Simulation summary

MnAlSi [P4/nmm] | DFT (r2SCAN) | volume 13.9 Å³/atom
CdZn(NH2)F3 [P21] | hybrid DFT (HSE06) | volume 13.2 Å³/atom
NaGaF4 [Pnma], nonmagnetic calculation | DFT (r2SCAN) | volume 12.3 Å³/atom
MgSc7In8Te16 [C2/m] | DFT (r2SCAN) | volume 30.5 Å³/atom
Gd7HfV7SiO32 [Fmm2] | hybrid DFT (HSE06) | volume 13.7 Å³/atom
Tl2VO4(AsO4) [I-4m2] | r2SCAN+rVV10 | volume 12.9 Å³/atom
Zr3PbC2 [P63/mmc] | DFT (r2SCAN) | volume 16.8 Å³/atom
Ru4SeS7 [R-3] | DFT (r2SCAN) | volume 15.2 Å³/atom
Be11Al2Si11P24 [C2] | LAK | volume 17.3 Å³/atom
Ge3MoTe3O2F16 [C2] | r2SCAN+D4 | volume 15.2 Å³/atom
Si2O3Cl2 [I-42d] | r2SCAN+rVV10 | volume 20.5 Å³/atom; vs experiment: Si2O3Cl2 (R-3): volume = 20.34 Å³/atom (291 K, diffraction)
KLiCo2Ga5 [I4/mcm] | DFT-PBEsol | volume 17.8 Å³/atom